According to rev-vdW-DF2, Hf4Ni7Ge6 (#229) has a D(E) averaged from about 0.4 eV below to about 0.4 eV above E_F of 0.748 states/eV per atom.

At the GGA-PBEsol level, a (010) film of CoNiSi2 (about 12 Å thick (on the ordered crystal's own axes), with Ru for the outermost Co) shows a D(E) averaged from about 0.2 eV below to about 0.2 eV above E_F of 0.364 states/eV per atom.

At the DFT-LDA level, Ga substituting for Ti in cubic SrTiO3 (Pm-3m) (1 in 8) shows a lattice parameter a of 3.854 Å, an average distance from the impurity site to the 6 nearest atoms of 1.950 Å and a change in average atomic volume of -0.041 %.

In the lab, CdSe (P63mc) shows an ionisation energy of 6.6 eV (photoemission threshold). According to HSE06@PBE, the (11-20) surface of wurtzite cadmium(II) selenide (8.6 Å thick film) has an E_vac − E_VBM of 6.39 eV.

Experiment gives CaB6 (Pm-3m) a work function of 2.86 eV (thermionic emitter). At the r²SCAN level, the (110) surface of CaB6 (calcium boride) (#221) (14.6 Å thick film) shows a workfunction of 5.16 eV.

In the lab, Ti (phase not stated) shows a mean surface energy of 1.7 J/m² (high temperature, printed temperature unit doubtful). According to GGA-PBE, the (111) surface of Ti (titanium) (#225) (4.7 Å thick film) has a surface formation energy of 1.77 J/m^2.

According to SCAN, a neutral Rb vacancy in Rb2SnF6 (P-3) (27-atom cell, from the pure elements) (remark: doubtful: it includes the strain energy of another functional's geometry) has a formation energy E_f of 7.92 eV.

At the r²SCAN level, Ti2CN (R-3m) shows an enthalpy of formation of -1.54 eV per atom.

According to r²SCAN, the (100) surface of Ni2GeSi (#4) (13.7 Å thick film) has a workfunction of 4.68 eV.

At the HSE06@PBE level, AlGaN2 (#156) shows a calculated energy gap of 4.22 eV.

At the GGA-PBEsol level, the (11-20) surface of HfMoN2 (#187) (7.3 Å thick film) shows a D(E) averaged from about 0.2 eV below to about 0.2 eV above E_F of 0.560 states/eV per atom.

According to rVV10, Ge-site Ga (next to 1 S and 2 Se) in SnGe3SSe3 (#6) (site fraction 1/12) (remark: doubtful) has a substitutional energy of 0.27 eV.

According to GGA-PBEsol, the (11-20) surface of In4AlP5 (R3m) (4.1 Å film) has a CBM depth below vacuum of 3.69 eV.

At the DFT-LDA level, the (010) surface of β-NaFeO2-type magnesium silicon nitride (16.2 Å thick film) shows an E_vac − E_VBM of 5.77 eV.

At the GGA-PBE level, the (100) surface of InGa2PAs2 (I-4m2) (6.1 Å film) (remark: doubtful: the gap is so narrow that the bands may be crossed or inverted) shows a calculated energy gap of 0.09 eV.

At the GGA-PBEsol level, Hf-site Mo in HfZr (#187) (site fraction 1/18) shows a D(E) averaged from about 0.4 eV below to about 0.4 eV above E_F of 1.060 states/eV per atom.

According to PET-OMat-S (machine-learned potential), the (001) surface of Ni3Sn4 (#12) (5.0 Å thick film) has a surface formation energy of 0.79 J/m^2.

At the DFT-LDA level, the (11-20) surface of CdZnS2 (#156) (8.0 Å thick film) shows a CBM depth below vacuum of 4.45 eV.

According to GGA-PBE, Y4Ti3SnO14 (#166) has a volume of 12.3 Å³/atom.

In experiments on unstrained MoSe2 (P63/mmc), the band gap is 1.06 eV (single crystal, indirect, photocurrent spectroscopy). At the PBE+D3(BJ) level, MoSe2 (molybdenum(IV) selenide) (#194) ((0001) biaxial strain, ε_∥ = -3%) shows a calculated largest E_g near the Fermi energy of 0.813 eV and a calculated E_LUMO − E_HOMO of 0.813 eV.

According to GGA-PBEsol, the (11-20) surface of SrCdF4 (#166) (7.9 Å thick film) has an E_vac − E_VBM of 6.67 eV.

According to PET-OMAD-S (machine-learned potential), Pd3Sb2Se2 (C2/m) has a compression modulus of 65 GPa.

According to GGA-PBE, the (110) surface of SnTiO4 (#109) (9.5 Å thick film) has a surface formation energy of 0.76 J/m^2.

According to DFT-LDA, the (010) surface of Pb2ZrTiO6 (Amm2) (12.0 Å film) has a CBM depth below vacuum of 3.07 eV.

At the PBE+D3 level, Ga substituting for Hg in wurtzite HgS (P63mc) (1 in 18) (remark: doubtful: it includes the strain energy of another functional's geometry) shows a substitutional energy of -0.46 eV.

According to GGA-PBEsol, the (11-20) surface of Pb2SeTe (R-3m) (6.6 Å film) has an average distance from each atom to its closest neighbor of 3.014 Å, a slab thickness between the outermost nuclei of 4.507 Å and a minimum interatomic distance of 2.954 Å.

At the GGA-PBE level, the (11-20) surface of GaAl3O6 (#148) (7.3 Å thick film) (remark: doubtful: it includes the strain energy of another functional's geometry) shows a surface formation energy of 1.49 J/m^2.

According to r²SCAN, CoIrNi6Ge4Si4 (#6) has a D(E) averaged from about 0.4 eV below to about 0.4 eV above E_F of 0.304 states/eV per atom.

According to r2SCAN+D3(BJ)-ATM, a neutral Mo-site vacancy in W3MoS7Se (#156) (periodic cell with 48 atoms) (remark: doubtful: the moment doesn't fit the electron count, so bands are partly filled on this k-mesh) has a total magnetization of the cell of 2.861 Bohr magnetons and a maximum spin magnetic moment on a single atom of 0.233 Bohr magnetons.

Experiment gives Si3N4 (amorphous) a band gap of 5.0 eV (stoichiometric). At the HSE level, willemite-II trisilicon tetranitride shows a calculated largest E_g near the Fermi energy of 5.461 eV and a calculated E_LUMO − E_HOMO of 5.461 eV.

At the MEAM (force field) level, MnFe2Co (#65) (remark: without LO-TO splitting) shows a highest-frequency Γ mode without LO–TO splitting of 295 cm^-1.

At the SevenNet-l3i5 (machine-learned potential) level, TiSiO4 (Cmmm) shows a polycrystalline shear modulus in the Voigt-Reuss-Hill approximation of 134.2 GPa, a Young's modulus (Voigt–Reuss–Hill average) of 335.2 GPa, a ν_VRH of 0.249, a longitudinal acoustic velocity (polycrystalline average) of 9.834 km/s, a transverse elastic wave velocity in the polycrystal of 5.687 km/s and an elastic Debye temperature θ_D of 892.6 K.